1. Sc5InN6 (P2/m): optB88-vdW hole effective mass mh* harmonically averaged over directions 0.452 m_e
2. Mg3ZnTe4 (P-43m), -2% biaxial strain in the (111) plane: DFT (PBE) hole effective mass mh* harmonically averaged over directions 0.349 m_e, strain-induced change in total energy 5.796 meV per atom, mean in-plane normal stress in the tension-positive convention -1.411 GPa
3. ordered W0.5Mo0.5Se2, freestanding sheet, +0.8% biaxial strain in its plane: optB86b-vdW hole effective mass mh* harmonically averaged over directions 0.540 m_e
4. hexagonal diamond Si: DFT-LDA (remark: doubtful: the gap is so narrow that the bands may be inverted) hole effective mass mh* harmonically averaged over directions 0.266 m_e [experimental value: Si (Fd-3m): hole mass 0.56 m_e (averaged value)]
5. WS2 (P63/mmc), +3.6% biaxial strain in the (0001) plane, other dimensions held: DFT (PBE) hole effective mass mh* harmonically averaged over directions 0.555 m_e [experimental value: WS2 (single layer, P63/mmc): hole mass 0.4 m_e (monolayer, film, 110 K, ARPES)]
6. ordered Sn0.5Ge1.5SiN4 (Pm), +2.4% uniaxial strain along [100], other dimensions held: PBE+D3(BJ) (remark: doubtful) hole effective mass mh* harmonically averaged over directions 1.772 m_e
7. MgPbGe2N4 (Cm), at 8 GPa: revTPSS (remark: doubtful) hole effective mass mh* harmonically averaged over directions 0.638 m_e
8. ordered Al0.5Ga0.5Sb (P-4m2): DFT-LDA hole effective mass mh* harmonically averaged over directions 0.104 m_e
9. matlockite-type SrFBr (P4/nmm), +5.4% shear strain between [001] and [110]: PBE+D3+SOC hole effective mass mh* harmonically averaged over directions 1.165 m_e
10. In2Ga5AlN8 (Cm): DFT (PBEsol) hole effective mass mh* harmonically averaged over directions 0.431 m_e
11. SrCaO2 (Pnma): DFT (PBE) hole effective mass mh* harmonically averaged over directions 1.330 m_e
12. Ba2S3 (I41md), +3% uniaxial strain along [001]: GLLB-SC hole effective mass mh* harmonically averaged over directions 1.472 m_e
13. K2TaSbO6 (P4/mmm), +3% uniaxial strain along [110]: DFT (PBEsol) (remark: doubtful) hole effective mass mh* harmonically averaged over directions 1.190 m_e
14. Sc3BAlN5 (Cm): DFT (PBEsol) hole effective mass mh* harmonically averaged over directions 0.610 m_e, shear modulus (VRH average) 94.90 GPa, E_Hill 243.2 GPa, polycrystalline Poisson's ratio ν (Hill average) 0.281, vL (polycrystal) 8.938 km s⁻¹
15. ScInN2 (C2/m), +1.6% biaxial strain in the (001) plane: DFT (PBEsol) hole effective mass mh* harmonically averaged over directions 0.544 m_e, strain-induced change in total energy 7.246 meV per atom, mean in-plane normal stress in the tension-positive convention 6.143 GPa
16. ordered Cd0.25Zn0.75S0.5Te0.5 (Cmm2), +1% uniaxial strain along [001]: DFT (PBEsol) hole effective mass mh* harmonically averaged over directions 0.212 m_e, strain-induced change in total energy 0.255 meV per atom, longitudinal stress in uniaxial tension (+) or compression (−) 0.474 GPa
17. TiVO4 (P21/m), -1.5% biaxial strain in the (100) plane: DFT (PBE) (remark: doubtful: the gap is so narrow that the bands may be inverted) hole effective mass mh* harmonically averaged over directions 6.748 m_e
18. WO3 (P4/nmm), -1% biaxial strain in the (001) plane: r2SCAN meta-GGA (remark: doubtful) hole effective mass mh* harmonically averaged over directions 1.583 m_e
19. Mo2S3Se (P3m1), -3% uniaxial strain along [0001], other dimensions held: GLLB-SC hole effective mass mh* harmonically averaged over directions 0.659 m_e
20. Ba3HfTi2O9 (Amm2), +2.4% uniaxial strain along [001]: optB88-vdW (remark: doubtful) hole effective mass mh* harmonically averaged over directions 1.287 m_e
21. ordered Mg0.5Zn0.5Cl2 (C2/m), +1.6% biaxial strain in the (100) plane: DFT-LDA (remark: doubtful) hole effective mass mh* harmonically averaged over directions 1.974 m_e
22. Ca2Ta2O7 (Fd-3m), +1.5% biaxial strain in the (111) plane: DFT (PBEsol) hole effective mass mh* harmonically averaged over directions 1.592 m_e, strain-induced change in total energy 5.634 meV per atom, mean in-plane normal stress in the tension-positive convention 4.902 GPa
23. In4BP4As (Imm2): SCAN (remark: doubtful: the gap is so narrow that the bands may be inverted) hole effective mass mh* harmonically averaged over directions 0.132 m_e
24. InBN2 (R3m), at 5 GPa: AM05 hole effective mass mh* harmonically averaged over directions 0.364 m_e